crystal	space group	case	method	remark	result	expt.
Ni	Fm-3m	-	LDA	-	density of states within about 0.2 eV of the Fermi level 1.630 states/eV per atom; mean Fermi velocity 2.924 10⁵ m/s; spin polarisation near the Fermi level -78.52 %; shear modulus (Hill average) 120.1 GPa; Young's modulus (Hill average) 313.1 GPa; elastic constant C11 363.4 GPa	shear modulus = 75.8 GPa (293 K), Young's modulus = 200 GPa (annealed), C11 = 251 GPa (cubic, single crystal, 298 K, adiabatic)
BiSbO4	P-4m2	-	PBE	-	density of states within about 0.2 eV of the Fermi level 0.262 states/eV per atom	-
Ta	Im-3m	at 2 GPa	revPBE	-	density of states within about 0.2 eV of the Fermi level 1.350 states/eV per atom; mean Fermi velocity 5.843 10⁵ m/s; shear modulus (Hill average) 70.13 GPa; Young's modulus (Hill average) 188.2 GPa; elastic constant C11 272.8 GPa; elastic constant C12 160.7 GPa	Ta (Im-3m) at ambient pressure: C11 = 260.9 GPa (single crystal, 300 K); Ta (bcc, Im-3m) at ambient pressure: shear modulus = 68.6 GPa, Young's modulus = 186.33 GPa, C12 = 160.9 GPa (298 K)
Fe5Co4Ni	R-3m	-	rSCAN	doubtful: the average over energy may be far from the value at the Fermi level itself, and can even change the other way	density of states within about 0.2 eV of the Fermi level 0.800 states/eV per atom; spin polarisation near the Fermi level -65.17 %	-